Calculated properties

formula	symmetry	case	theory	volume [Å³ per atom]	measured
W3MoS2Se6	P3m1	-1.6% biaxial strain in the (0001) plane	PBE+D3(BJ)	18.7	-
orthorhombic Ti₃VSi₂Ge₂	Pmmm	at 8 GPa	DFT-PBE	14.2	-
orthorhombic YScAl₂N₄	Cmmm	at 16 GPa	DFT-PBE	10.4	-
tetragonal Fe₂Ni	I4/mmm	at 4.5 GPa	DFT-PBEsol	10.6	-
hexagonal lithium bromide	P6₃/mmc	-1% biaxial strain in the (10-10) plane	PBE+SOC	20.9	unstrained LiBr (Fm-3m): volume = 20.81 Å³/atom (diffraction)
trigonal TaNbCN	P3m1	at 5 GPa	DFT-PBE	10.7	-
Sc2O3	R3m	-0.5% uniaxial strain along [1-100]	rigid-ion Morse (force field)	12.6	unstrained Sc2O3 (Ia-3): volume = 11.92 Å³/atom (diffraction)
trigonal CdZnSSe	P3m1	-	rSCAN	24.1	-